Computed values

When a neutral F vacancy (V_{F}) (next to 1 Cl and 5 Cs) in Cs2BrClF2 [I4mm] (cell size N_atoms = 30) is calculated with AM05, the calculated largest energy gap near the Fermi level is 1.405 eV and the calculated gap between the highest occupied and lowest unoccupied levels is 0.741 eV.
When Al3PSb2 [P3m1] is calculated with DFT-HSE06, the calculated largest energy gap near the Fermi level is 0.935 eV and the calculated gap between the highest occupied and lowest unoccupied levels is 0.935 eV.
Measurements on undoped AlAgO2 (R-3m) find an optical gap of 3.6 eV (powder, diffuse reflectance). When W on the Al site (W_{Al}) in 3R-AlAgO2 (1 out of 7) is calculated with SG4, the calculated largest energy gap near the Fermi level is 0.878 eV and the calculated gap between the highest occupied and lowest unoccupied levels is 0.000 eV.
Measurements on undoped MgSiO3 (enstatite, Pbca) find a band gap of 8.8 eV (300 K, normal-incidence specular reflectance). When Sn substituting for Mg in MgSiO3 post-perovskite [Cmcm] (1 in 6) is calculated with DFT-HSE06, the calculated largest energy gap near the Fermi level is 3.540 eV and the calculated gap between the highest occupied and lowest unoccupied levels is 3.540 eV.
In the lab, undoped TiSrO3 (perovskite, Pm-3m) shows a band gap of 3.25 eV (indirect). We ran AM05+U on Ce on the Sr site (Ce_{Sr}) in cubic TiSrO3 [Pm-3m] (12.5% Ce-doped) (remark: doubtful: the moment doesn't fit the electron count, so bands are partly filled on this k-mesh) and found that its calculated largest energy gap near the Fermi level is 2.248 eV and its calculated gap between the highest occupied and lowest unoccupied levels is 0.000 eV.
As measured, undoped TaNO (P21/c) has a band gap of 2.5 eV. When Ga on the Ta site (Ga_{Ta}) in baddeleyite-type TaNO (1 out of 8) is calculated with DFT-HSE06, the calculated largest energy gap near the Fermi level is 1.018 eV, the calculated gap between the highest occupied and lowest unoccupied levels is 0.812 eV, the total spin moment m_s of the cell is 2 μ_B and the maximum site-projected spin moment is 0.587 μ_B.
When CaOF [C2/m] is calculated with DFT-PBEsol, the calculated largest energy gap near the Fermi level is 3.653 eV and the calculated gap between the highest occupied and lowest unoccupied levels is 3.653 eV.
We ran DFT-r2SCAN on As substituting for Te (site 1 of 5) in Pb6SnSe2Te5 [I4mm] (4% As) (remark: doubtful: the cells may differ in a second way, such as a distortion that only some of them made, so their differences needn't come from the stated change) and found that its calculated largest energy gap near the Fermi level is 0.694 eV.
When BaTeS3 [Pnma] is calculated with RS-DDH, the calculated largest energy gap near the Fermi level is 3.078 eV and the calculated gap between the highest occupied and lowest unoccupied levels is 3.078 eV.
We ran DFT-HSE06 on rubidium at the potassium position in rhombohedral KNbO3 (1 out of 7) and found that its calculated largest energy gap near the Fermi level is 3.710 eV and its calculated gap between the highest occupied and lowest unoccupied levels is 3.710 eV.
When a neutral Ca-on-Ba antisite (Ca_{Ba}) in Ca2Ba2As2O [I4/mmm] (cell size N_atoms = 35) is calculated with DFT-r2SCAN, the calculated largest energy gap near the Fermi level is 0.943 eV and the calculated gap between the highest occupied and lowest unoccupied levels is 0.943 eV.
When CsMg4SbBi2 [P4/mmm] is calculated with B3LYP, the calculated largest energy gap near the Fermi level is 1.843 eV and the calculated gap between the highest occupied and lowest unoccupied levels is 1.843 eV.